crystal  space group  system  experiment  method  remark  result
rhombohedral Ta2BaAs2O11  #166  shear strain of +1.5% between the [1-100] and [11-20] directions  -  r²SCAN  -  energy difference ΔE with respect to the unstrained lattice 0.708 meV atom⁻¹; σ_shear 0.859 GPa
GaAl4B3As8  Cm  -  -  PBEsol  -  mean atomic volume 19.2 A^3/atom
In7Pb5  Pmm2  +1.5% biaxial strain in the (001) plane  -  PBEsol  -  near-Fermi-level density of states (DOS, window half-width ≈ 0.4 eV) 0.479 states/eV per atom; average in-plane normal stress (+ tensile, − compressive) 0.569 GPa
monoclinic Cu2NiTi  #11  -  -  r²SCAN  -  lattice constant a 5.101 angstrom; lattice parameter b 3.769 angstrom; c lattice constant 5.546 angstrom; ρ_calc 7.842 g/cm^3; average nearest-neighbor distance 2.461 angstrom; angle β between the conventional lattice vectors a and c 111.9 deg
CuAgIrBr6  R3  -1.2% biaxial strain in the (0001) plane  -  rVV10  doubtful: the smearing may have much effect on the result  spin polarisation of the electronic states near the Fermi level -41.46 %; largest single-site spin moment (m_max) 0.307 μB
rhombohedral CoLa2MgO6  #148  -  -  r²SCAN  -  lattice constant a 5.473 angstrom; c lattice constant 13.16 angstrom; ρ_calc 6.668 g/cm^3; average nearest-neighbor distance 2.003 angstrom; smallest first-neighbour distance of cobalt 1.872 angstrom; first-shell Co bond distance (max.) 1.872 angstrom
cubic PbZn3Te4  #215  -  -  MACE-MPA-0 (machine-learned potential)  -  elastic modulus C11 35.10 GPa; elastic modulus C12 25.90 GPa; elastic modulus C44 -31.84 GPa
triclinic C18H4F4N4S4  #2  -  volume 12.15 Å³/atom (93 K, diffraction)  HSE06+D3  -  mean atomic volume 12.6 A^3/atom
monoclinic C8H18N2S4  #12  -  -  r2SCAN+rVV10  -  harmonic average of the effective mass of holes over crystal directions 2.641 m_e
trigonal ThNa2Sb2  #164  shear strain of +2.25% between the [1-100] and [11-20] directions  -  HISS  doubtful  electron effective mass 0.56 m_e
Mg4Nb2O9  P3  -  -  HSE06  -  calculated Eg^dir 3.845 eV; energy relative to the P-3c1 ordering 105.3 meV atom⁻¹
tetragonal ordered In0.25Ga0.5Al0.25Sb  #82  -  -  PBEsol  doubtful: the gap is so narrow that the bands may be inverted  harmonic average of the effective mass of holes over crystal directions 0.047 m_e
orthorhombic ordered Sb2Se0.5Te2.5  #44  at 4.5 GPa  -  HSE06  -  near-Fermi-level density of states (DOS, window half-width ≈ 0.2 eV) 0.523 states/eV per atom
tetragonal ordered CuAl0.5Ga0.5Se2  #82  -  -  rSCAN  -  electron effective mass 0.12 m_e
tetragonal Al3CuAs2Se2  #115  -  -  PET-OMat-S (machine-learned potential)  -  mean atomic volume 22.8 A^3/atom
MoN  Pnma  -  -  rSCAN  -  near-Fermi-level density of states (DOS, window half-width ≈ 0.4 eV) 0.387 states/eV per atom
monoclinic ordered Na0.5Li0.5RuSe3  #5  -  -  r²SCAN  -  ρ_calc 5.501 g/cm^3; average nearest-neighbor distance 2.507 angstrom; lattice constant a 6.189 angstrom; lattice parameter b 10.63 angstrom; c lattice constant 6.553 angstrom; angle β between the conventional lattice vectors a and c 98.84 deg
cubic double perovskite AlSr2SbO6  -  -  -  PBE0@PBE  -  calculated Eg^dir 4.768 eV
cubic CaNaAs  #216  with the lattice vectors of NaCaP  -  PBEsol  -  median photon energy of the optical transitions 4.066 eV
tetragonal ZrAu3NaTe4  #111  -  -  PBEsol  -  energy relative to the P-43m ordering 115.1 meV atom⁻¹
tetragonal Cu5Pt3  #99  -  -  PBEsol  -  mean atomic volume 12.9 A^3/atom
CuPb4S2Te3  I4mm  -  -  r²SCAN  -  near-Fermi-level density of states (DOS, window half-width ≈ 0.2 eV) 0.369 states/eV per atom
monoclinic Ni4FeCo3  #8  -  -  EAM (force field)  without LO-TO splitting  highest optical phonon frequency at Γ 315 cm⁻¹
Pt3Ge  P63/mmc  -  -  MS-PBEl  doubtful: it includes the strain energy of another functional's geometry  formation enthalpy -0.15 eV per atom
monoclinic BaSi4O9  #5  with the lattice vectors of PbSi4O9  -  MACE-MPA-0 (machine-learned potential)  -  Voigt–Reuss–Hill shear modulus 53.95 GPa; Hill-averaged Young's modulus 145.6 GPa; Hill-averaged Poisson ratio 0.349; polycrystalline longitudinal sound velocity 7.559 km s⁻¹; aggregate shear-wave velocity VS 3.640 km s⁻¹; θD^el 540.2 K
21H-silicon carbide  -  -  SiC (hexagonal, P63mc): band gap 3.26 eV  HSE06  -  calculated band gap 2.50 eV
monoclinic Pt2ZrSe6  #12  -  -  r2SCAN+D3(BJ)  -  avg. NN distance at the Zr site (6 neighbors) 2.684 angstrom
rhombohedral ordered In0.5Al0.5P0.75Sb0.25  #160  -  -  GFN1-xTB (tight binding)  -  mean atomic volume 24.2 A^3/atom
rhombohedral IGZO (InGaZnO4)  #160  +1% biaxial strain parallel to (10-10)  unstrained InGaZnO4 (R-3m): band gap 3.5 eV (single crystal)  HSE06  -  calculated band gap 2.91 eV
wakefieldite (yttrium orthovanadate)  -  -  band gap 3.7 eV (host lattice of activated phosphor)  WC  -  calculated band gap 2.90 eV
trigonal ordered In0.5Al0.5Sb  #156  -  -  HSE06  -  mean atomic volume 32.0 A^3/atom
ScSbSe3  -  2D sheet, -0.8% in-plane biaxial strain  -  PET-OMAD-S (machine-learned potential)  without LO-TO splitting  highest optical phonon frequency at Γ 277 cm⁻¹